| Crystal | Symmetry | Case | Method | Remark | Result | measured |
|---|---|---|---|---|---|---|
| H4 Mn1 N1 P3 S6 | R3 | - | HSE06 | - | calculated bandgap 3.12 eV | - |
| Ge7 Si2 Sn3 | Cm | - | r2SCAN | - | formation enthalpy 0.10 eV/atom | - |
| MnTiF$_6$ (manganese fluorotitanate) | R$\bar{3}$ | - | PBEsol+DMFT | - | largest persistent d-electron local moment in the paramagnet 4.893 μ_B; max. instantaneous d moment 4.904 μ_B | - |
| Co2 Fe3 Ni7 | C2 | ε$_{biax}$ = -1% in the (001) plane | HSE06 | - | density of electronic states g(E) within roughly 0.4 eV on either side of the Fermi level 0.198 states/eV per atom; spin polarization P close to the Fermi level 7.71 %; largest single-site spin moment (m$_{max}$) 3.357 μ_B | - |
| SrSnZr2O6 | R3 | at 16 GPa | HSE06 | - | lattice parameter a 5.613 Å; lattice constant c 13.96 Å; crystallographic density D$_x$ 6.338 g/cm³; mean nearest-neighbor separation 2.081 Å; shortest Sn–X distance (X in the first shell) 2.228 Å; longest center-to-vertex distance in the Sn coordination polyhedron 2.228 Å | - |
| Ca3HfRh8 | P3m1 | - | HSE06 | doubtful: it includes the strain energy of another functional's geometry | formation enthalpy -0.51 eV/atom | - |
| LiNbCoAl | F-43m | -2.4% uniaxial strain along [110], other dimensions held | HSE06 | - | calculated bandgap 0.93 eV | - |
| In3AlAs3P | P3m1 | - | PET-OMAD-S (machine-learned potential) | - | mean atomic volume 26.1 Å³ per atom | - |
| Pt4ZrSTe9 | Cm | on the lattice of Hf4ZrSTe9 | HSE06 | - | density of electronic states g(E) within roughly 0.4 eV on either side of the Fermi level 0.193 states/eV per atom | - |
| carbon dioxide-III | Cmce | - | evGW@r2SCAN | - | calculated bandgap 11.62 eV | - |
| Al1 Lu1 Se4 Zn1 | I$\bar{4}$ | - | PBEsol | - | absorption edge at α = 10 μm⁻¹ 3.089 eV; reflectance at 589 nm 23.87 %; refractive index n (λ = 589 nm) 2.911; Im(ñ) at 589 nm 0.000; refractive index n (λ = 193 nm) 1.965; Im(ñ) at 193 nm 1.826 | - |
| VMnPt4Al2 | P4mm | - | r2SCAN | doubtful: it includes the strain energy of another functional's geometry | formation enthalpy -0.85 eV/atom | - |
| In1 N1 Ti2 | P6$_3$/mmc | ε = -2.4% along [1$\bar{1}$00], all other strain components zero | PET-OMAD-S (machine-learned potential) | - | total energy per atom referenced to zero strain 5.929 meV atom⁻¹; uniaxial stress (+ tensile, − compressive) -6.089 GPa | - |
| ZrNBr (zirconium nitride bromide) | R$\bar{3}$m | - | LDA | - | Voigt–Reuss–Hill shear modulus 28.42 GPa; Hill-averaged Young's modulus 73.50 GPa; single-crystal elastic constant C11 185.9 GPa; single-crystal elastic constant C12 83.02 GPa; single-crystal elastic constant C13 20.37 GPa | - |
| Ni7 Zr1 | P$\bar{6}$m2 | in the unit cell of TaNi$_7$ | PBEsol | - | density of electronic states g(E) within roughly 0.2 eV on either side of the Fermi level 1.567 states/eV per atom; spin polarization P close to the Fermi level -32.55 %; largest single-site spin moment (m$_{max}$) 0.203 μ_B | - |
| Ir1 Ni6 Pt1 | P4/mmm | - | PBEsol+DMFT | - | largest persistent d-electron local moment in the paramagnet 0.285 μ_B; max. instantaneous d moment 1.063 μ_B; quasiparticle mass renormalization 1.688 | - |
| NiCl$_3$ (nickel(III) chloride) | R$\bar{3}$c | - | vdW-DF2 | - | mean atomic volume 21.0 Å³ per atom | - |
| Cd4SSe2Te | I-42m | - | PET-MAD-S 1.6 (machine-learned potential) | - | single-crystal elastic constant C44 21.35 GPa; Hill-averaged Poisson ratio 0.360; isotropic aggregate V$_P$ 3.505 km/s; shear sound speed (polycrystalline) 1.638 km/s; Debye temperature from elastic wave velocities 177.9 K | - |
| GaAl2P3 | Cc | -1% uniaxial strain along [100] | r2SCAN | - | reciprocal of the direction-averaged inverse hole effective mass 0.346 m_e; total energy per atom referenced to zero strain 0.933 meV atom⁻¹; uniaxial stress (+ tensile, − compressive) -1.418 GPa | - |
| Cu1 In1 Sn6 | R$\bar{3}$ | -2.4% axial strain in the [1$\bar{1}$00] direction | LDA | - | uniaxial stress (+ tensile, − compressive) 0.977 GPa | - |
| Co1 Cs1 F7 Zr1 | Cmcm | - | PBE+U | - | lattice parameter a 6.576 Å; b 11.32 Å; lattice constant c 8.419 Å | - |
| VC (vanadium(IV) carbide) | P$\bar{6}$m2 | - | r2SCAN | - | net spin moment 0.41 Bohr magnetons per atom | - |
| cubic perovskite caesium cadmium fluoride | - | - | G0W0+BSE | - | lowest direct exciton binding energy 1.115 eV; energy of the first bright exciton 6.357 eV; absorption edge at α = 10 μm⁻¹ 6.151 eV; reflectance at 589 nm 5.300 %; refractive index n (λ = 589 nm) 1.598 | - |
| C34H20F4O2 | P-1 | - | r2SCAN+D3(BJ) | - | lattice parameter a 6.026 Å; b 9.177 Å; lattice constant c 11.52 Å; crystallographic density D$_x$ 1.527 g/cm³; mean nearest-neighbor separation 1.176 Å; shortest C–X distance (X in the first shell) 1.077 Å | a = 6.081, b = 9.267 Å (single crystal, 93.1 K, single-crystal X-ray diffraction, on the paper's own axes) |